| crystal | space group | case | method | remark | volume [Å³ per atom] | measured |
|---|---|---|---|---|---|---|
| molybdenum(IV) oxide (MoO<sub>2</sub>) | Fm-3m | - | GGA-PBEsol | - | 9.8 | MoO2 (P21/c): volume = 10.83 Å³/atom (diffraction) |
| ScIrSi<sub>3</sub> | I4mm | - | GGA-PBE | - | 16.4 | - |
| wurtzite cadmium monosulfide | P6<sub>3</sub>mc | - | GGA-PBE | - | 26.1 | volume = 25.12 Å³/atom (diffraction) |
| ordered Hf<sub>0.5</sub>Ti<sub>0.5</sub>Ge<sub>0.5</sub>Si<sub>1.5</sub> | C2 | +0.5% strain applied along the [100] axis | GGA-PBEsol | - | 15.3 | - |
| Nb<sub>2</sub>S<sub>5</sub> | I4/mmm | - | GGA-PBEsol | - | 33.6 | - |
| Ti<sub>3</sub>VO<sub>6</sub> | Pm | +1% strain applied along the [010] axis | PET-OMat-S (machine-learned potential) | doubtful: it relaxed to a cell whose proportions differ from the given one's by over 8% | 11.5 | - |
| TiMoSe<sub>3</sub>Te | P3m1 | - | PBE+D3(BJ) | - | 21.2 | - |
| rock-salt tantalum(IV) carbide | - | - | GGA-PBEsol | - | 11.0 | volume = 11.04 Å³/atom (diffraction) |
| V<sub>3</sub>Te<sub>4</sub> | C2/m | - | GGA-PBEsol | - | 21.0 | volume = 22.29 Å³/atom (diffraction) |
| In<sub>4</sub>AlGa<sub>3</sub>N<sub>7</sub>As | Pm | - | GGA-PBE | - | 14.9 | - |
| TiSiO4 | C2/m | +3% uniaxial strain along [010] | PET-MAD-S 1.6+D3(BJ) (machine-learned potential) | - | 9.9 | - |
| RhPtCo<sub>3</sub>Al<sub>10</sub> | Pm | - | GGA-PBEsol | - | 15.6 | - |